Simulation summary

- RuInSrO₅ in #33: r²SCAN maximum local magnetic moment 1.42 μB, spontaneous magnetization 0.00 T, E(lowest non-FM order) − E(FM) -17 meV per magnetic atom
- orthorhombic-I ZrO₂: r²SCAN shear modulus G 112 GPa, modulus of elasticity in tension 288 GPa; vs measured: ZrO2 (monoclinic, P21/c): shear modulus = 97 GPa (polycrystal, extrapolated to zero porosity); ZrO2 (phase not stated): Young's modulus = 200 GPa (ceramic, in tension)
- CsBi in P212121: r2SCAN+rVV10 volume 49.3 A^3/atom
- FeCoNiCuO₄ in #129: r2SCAN+U ΔH_f -1.12 eV/atom
- Pb₃Mg₄Na₄ in #12: r²SCAN volume 25.9 A^3/atom
- ScK₂IO₆ in #225: r²SCAN magnetic moment 0.00 μB/atom
- Ga7C in C2/m: r²SCAN magnetic moment 0.00 μB/atom
- Cd₄Pb₂SrBaO₈ in #139, (211) face: r²SCAN surface energy σ 0.12 J/m²
- Mn₂CsP₂ in #139: r²SCAN density 4.16 g/cm^3, signed distance to the hull of all other phases (positive above) -27 meV atom⁻¹, atomisation energy per atom 3.46 eV/atom, density of states at the Fermi energy 0.76 per eV per atom
- CeMnCl3F3 in Cc: r2SCAN+U calculated direct band gap 0.14 eV
- tetragonal inverse Heusler SnRhMn₂: r²SCAN maximum local magnetic moment 3.88 μB, spontaneous magnetization 0.00 T, magnitude of the spin polarisation P at the Fermi energy 0.00 %, E(lowest non-FM order) − E(FM) -136 meV per magnetic atom; vs measured: ordered moment = 3.59 μB (inverse tetragonal Heusler, for Mn, 1.8 K, powder neutron diffraction), saturation moment per atom = 0.4925 μB (inverse tetragonal Heusler, 1.8 K, SQUID magnetometry)
- MgAg₂O₂ in #39: r²SCAN ΔH_f -1.25 eV/atom
- SrGe2 in P63/mmc: r2SCAN+rVV10 shear modulus G 36 GPa, modulus of elasticity in tension 88 GPa
- Ti₂CN₄ in #2: r2SCAN+rVV10 ΔH_f -1.10 eV/atom
- WTi₅ in #65: r²SCAN volume 17.0 A^3/atom
- Mg₂BaO₃ in #71: r²SCAN calculated E_gap 3.75 eV
- Cs₉C₂N₂I₇ in #12: r²SCAN ΔH_f -1.35 eV/atom
- Ru2InSb5 in Cc: r2SCAN+rVV10 volume 23.1 A^3/atom
- GaFeMnTi in #216: r2SCAN+rVV10 volume 13.5 A^3/atom
- Sc₂MnBaS₅ in #58: r2SCAN+U+rVV10 maximum local magnetic moment 4.28 μB, spontaneous magnetization 0.00 T, E(lowest non-FM order) − E(FM) -28 meV per magnetic atom
- ordered Ga₀.₇₅Al₀.₂₅N in #186: G0W0 with the Wannier-Mott model (from r2SCAN) (remark: with the binding by the Wannier-Mott model) calculated E_g^opt (G0W0+BSE) 4.09 eV, G0W0-BSE energy of the first direct exciton 4.09 eV; vs measured: Ga0.75Al0.25N (alloy, P63mc): band gap = 3.95 eV (film, 106 nm, 300 K, spectroscopic ellipsometry)
- Ca2Mg3CdNiS7 in P1: r²SCAN volume 19.1 A^3/atom
- V₅MnN₃H in #8: r²SCAN maximum local magnetic moment 2.93 μB, spontaneous magnetization 0.00 T, magnitude of the spin polarisation P at the Fermi energy 0.00 %, E(lowest non-FM order) − E(FM) -17.7 meV per magnetic atom
- Ba3(PO4)2 in R-3m: r2SCAN+rVV10 density 5.31 g/cm^3, signed distance to the hull of all other phases (positive above) -163 meV atom⁻¹, atomisation energy per atom 6.03 eV/atom; vs measured: density = 5.25 g/cm³